Calculated properties

[optB88-vdW] hexagonal Gd5Si3 (P63/mcm): formation energy from the elements = -0.66 eV/atom
[DFT (PBE)] monoclinic thallium gallium diselenide (remark: it relaxed far from the starting structure): formation energy from the elements = -0.58 eV/atom
[HSE06 hybrid DFT] double perovskite lanthanum magnesium titanate: formation energy from the elements = -3.41 eV/atom
[r2SCAN+rVV10] cubic PdIn (Pm-3m): formation energy from the elements = -0.58 eV/atom [observed: formation enthalpy = -122.8 kJ/mol (powder, 320 K, liquid-tin solution calorimetry)]
[revTPSS] cubic HoPt3 (Pm-3m): formation energy from the elements = -1.02 eV/atom
[RPBE] α-bismuth telluride (remark: it relaxed far from the starting structure): formation energy from the elements = -0.25 eV/atom [observed: formation enthalpy = -78.24 kJ/mol (298 K)]
[r2SCAN+D3] higher manganese silicide Mn15Si26: formation energy from the elements = -0.31 eV/atom
[r2SCAN meta-GGA] monoclinic Pb4(BO3)2(SO4) (P21/c): formation energy from the elements = -1.80 eV/atom
[rev-vdW-DF2] LaV2Al20 (Fd-3m): formation energy from the elements = -0.22 eV/atom
[rev-vdW-DF2] monoclinic Ba2V2Te2O11 (P21/m): formation energy from the elements = -2.31 eV/atom
[DFT (PBE)] hexagonal sodium peroxide (Na2O2) (P-62m): formation energy from the elements = -1.05 eV/atom [observed: formation enthalpy = -505 kJ/mol (298 K)]
[r2SCAN meta-GGA] monoclinic BaCuB2O5 (C2): formation energy from the elements = -2.41 eV/atom
[DFT (PBE)] laurite (ruthenium disulfide): formation energy from the elements = -0.56 eV/atom [observed: formation enthalpy = -201 kJ/mol]
[MS2] beta-lithium gallate: formation energy from the elements = -2.06 eV/atom
[HSE06 hybrid DFT] YGa2 (P6/mmm): formation energy from the elements = -0.75 eV/atom [observed: formation enthalpy = -204.3 kJ/mol (powder, high-temperature direct synthesis calorimetry)]
[r2SCAN0] PbCl2-type barium bromide: formation energy from the elements = -2.66 eV/atom [observed: formation enthalpy = -757.3 kJ/mol (298 K)]